We ran SevenNet-l3i5+D3(BJ) (machine-learned potential) on a (1 0 0)-oriented surface of CsNa2BO3 [Pmmn] (11.7 Å thick) and found that its γ_surf is 0.8 J m-2.

We ran PBE+D3(BJ) on substitutional chlorine on the selenium site (site 1 of 3) in ordered SbTe0.5Se0.5 [P3m1] (1 of 12 replaced) (remark: doubtful) and found that its ΔE_sub is 0.1 eV.

We ran PBE+D3(BJ) on WSSe [P-3m1] and found that its V/N is 19 A^3/atom.

We ran DFT (r2SCAN) on substitutional tin on the tungsten site in HfWN2 [P-6m2] (1 of 9 replaced) and found that its ΔE_sub is 4.2 eV.

We ran DFT (PBE) on AgNiCuAl [P4mm] and found that its density of states within about 0.2 eV of the Fermi energy is 0.385 states/eV per atom and its average electron speed at the Fermi level is 6.922 10⁵ m/s.

We ran DFT (LDA) on the (110) surface of Zr2CN [P4/mmm] (4.6 Å film) and found that its density of states within about 0.2 eV of the Fermi energy is 0.355 states/eV per atom.

We ran rev-vdW-DF2 on a sheet of α-SnSe [Pnma] (4 layers) and found that its electron affinity is 3.9 eV. In the lab, SnSe (orthorhombic (GeS-type, Pnma)) shows an electron affinity of 4.03 eV ((100) face, photoemission plus optical absorption).

When BaSr5GaBiO2 [P4/mmm] is calculated with DFT (r2SCAN), the density of states within about 0.4 eV of the Fermi energy is 0.183 states/eV per atom.

When a neutral interstitial hydrogen atom in ordered Sn0.2Si0.8C [R3m] (40-atom supercell, elemental reference states) is calculated with DFT (PBE) (remark: doubtful: it includes the strain energy of another functional's geometry), the ΔEf is 2.0 eV.

When a (1 1 1)-oriented surface of nickel (Ni) (8.1 Å thick) is calculated with DFT (PBE), the WF is 5.1 eV. In experiments on it, the work function is 5.22 eV (fcc, single crystal, (111) face, thermionic emission).

We ran AM05 on a (1 0 0)-oriented surface of polar orthorhombic zirconium(IV) oxide (5.3 Å thick) and found that its valence band maximum below the vacuum level is 7.0 eV.

We ran DFT (PBEsol) on the (101) surface of AgAu [P4/mmm] (7.0 Å film) and found that its density of states within about 0.2 eV of the Fermi energy is 0.271 states/eV per atom.

When the (10-10) surface of w-BN [P63mc] (8.8 Å film) is calculated with revPBE, the calculated energy gap is 3.8 eV. Experiment gives bulk BN (hexagonal layered, P63/mmc) a band gap of 6.08 eV (two-photon excitation spectroscopy).

When a (1 1 0)-oriented surface of gadolinium(III) nitride (GdN) [Fm-3m] (10.4 Å thick) is calculated with DFT (PBEsol), the magnetic moment is 3.5 Bohr magnetons per atom.

When scandium orthoaluminate (ScAlO3) [R3c] is calculated with revPBE, the V/N is 10 A^3/atom. In experiments on ScAlO3 (Pnma), the volume is 9.30 Å³/atom (283 K, diffraction).

We ran DFT (r2SCAN) on NbO2 [C2/m] and found that its enthalpy of formation is -2.8 eV per atom. Measurements on NbO2 (I41/a) find a formation enthalpy of -799.3 kJ/mol (298 K).